Simulation summary

Crystal & Space group & Case & measured & Functional & Remark & Result \\
\hline
Pt3Cd3Sn2 & Pm, monoclinic & - & - & MACE-MPA-0 (machine-learned potential) & doubtful: it relaxed to a cell whose proportions differ from the given one's by over 8% & polycrystalline shear modulus in the Voigt-Reuss-Hill approximation 16.75 GPa; modulus of elasticity (Hill average) 46.69 GPa; polycrystalline Poisson's ratio ν (Hill average) 0.393; polycrystalline longitudinal sound velocity 2.848 km s⁻¹; transverse elastic wave velocity in the polycrystal 1.194 km s⁻¹; θD^el 146.9 K \\
wurtzite cadmium sulfide & - & biaxially strained by +3% in the (0001) plane & unstrained CdS (hexagonal, P63mc): band gap = 2.42 eV & HSE06@PBE & - & calculated lowest direct bandgap 1.859 eV \\
InAl4P2As3 & R3m, rhombohedral & - & - & DFT-PBEsol & - & me* 0.33 m0 \\
Sr3Hf2TiO9 & P4/mmm & - & - & DFT (r2SCAN) & doubtful & hole effective mass (harmonic mean over directions) 1.274 m0 \\
rhombohedral graphite (carbon) & R-3m, rhombohedral & R-3m starting geometry (form 2) & volume = 8.74 Å³/atom (diffraction) & DFT (LDA) & - & mean atomic volume 9 Å³ per atom \\
InI & - & sheet & - & TPSS & - & EA 2.6 eV \\
In7GaAsSb7 & R3m, rhombohedral & +2.4% strain applied along the [0001] axis & - & DFT-PBE & - & average lateral strain -0.499 % \\
ScMg3 & Pm-3m, cubic & - & - & DFT-PBE & - & mean atomic volume 23 Å³ per atom \\
Ru2Co2PtAl5 & P4mm, tetragonal & -1.2% strain applied along the [001] axis & - & DFT-PBE & - & net magnetization 0.0 Bohr magnetons per atom \\
La2FeAlO6 & P4/mmm, tetragonal & under 1.5 GPa pressure & - & DFT-PBE & - & ΔV/V -0.761 % \\
Ga3AlP3Sb & P3m1, trigonal & - & - & DFT-PBEsol & - & elastic stiffness constant C44 32.18 GPa; polycrystalline Poisson's ratio ν (Hill average) 0.284; empirically predicted hardness HV 5.446 GPa; polycrystalline longitudinal sound velocity 5.323 km s⁻¹; transverse elastic wave velocity in the polycrystal 2.925 km s⁻¹; θD^el 345.4 K \\
Ti4CN3 & C2/m, monoclinic & - & - & PET-OMat-S (machine-learned potential) & - & ΔEf -1.6 eV per atom \\
In2AlN3 & P63mc, hexagonal & - & - & DFT-PBE & - & mean atomic volume 14 Å³ per atom \\
SbB3N4 & Imm2 & - & - & PBE+D3(BJ) & - & mean atomic volume 13 Å³ per atom \\
WHfS3Se & P3m1, trigonal & - & - & DFT (LDA) & - & density of states N(E) averaged over approximately EF ± 0.2 eV 0.165 states/eV per atom \\
Lu2Si2O7 & Fd-3m & - & Lu2Si2O7 (C2/m): volume = 12.51 Å³/atom (293 K, diffraction) & DFT-PBEsol & - & mean atomic volume 10 Å³ per atom \\
SnCdTe2 & - & sheet & - & vdW-DF-cx & - & hole effective mass (harmonic mean over directions) 0.909 m0 \\
FePt3Pd2 & Pmmm & on the lattice of FePt3Ni2 & - & DFT-PBE & - & maximum local spin moment 2.899 Bohr magnetons \\
B2NAs & P-4m2, tetragonal & - & - & DFT (r2SCAN) & - & polycrystalline shear modulus in the Voigt-Reuss-Hill approximation 182.5 GPa; modulus of elasticity (Hill average) 422.9 GPa; elastic stiffness constant C11 460.3 GPa; elastic stiffness constant C12 37.26 GPa; elastic stiffness constant C13 101.6 GPa \\
LiAg2AsO4 & I-42m & - & - & SevenNet-l3i5 (machine-learned potential) & - & polycrystalline shear modulus in the Voigt-Reuss-Hill approximation 10.52 GPa; modulus of elasticity (Hill average) 29.91 GPa; elastic stiffness constant C11 92.83 GPa; elastic stiffness constant C12 80.98 GPa; elastic stiffness constant C13 30.27 GPa; elastic stiffness constant C33 109.6 GPa \\
TiSiC2 & P3m1, trigonal & - & - & optB88-vdW & - & calculated lowest direct bandgap 0.895 eV \\
SrCaAl4Si4 & P2/m, monoclinic & - & - & MACE-MPA-0 (machine-learned potential) & without LO-TO splitting & maximum zone-center phonon frequency (no LO-TO splitting) 331 1/cm \\
Mo3CrS4Se4 & P3m1, trigonal & -0.8% strain applied along the [11-20] axis & - & GFN1-xTB (tight binding) & doubtful: it relaxed to a cell whose proportions differ from the given one's by over 8% & strain energy Es 0.395 meV/atom; uniaxial tensile stress (negative in compression) -0.920 GPa \\
NbGa3 & I4/mmm, tetragonal & - & - & DFT-PBEsol & - & density of states N(E) averaged over approximately EF ± 0.2 eV 0.156 states/eV per atom; mean carrier speed at the Fermi energy 3.551 10⁵ m/s \\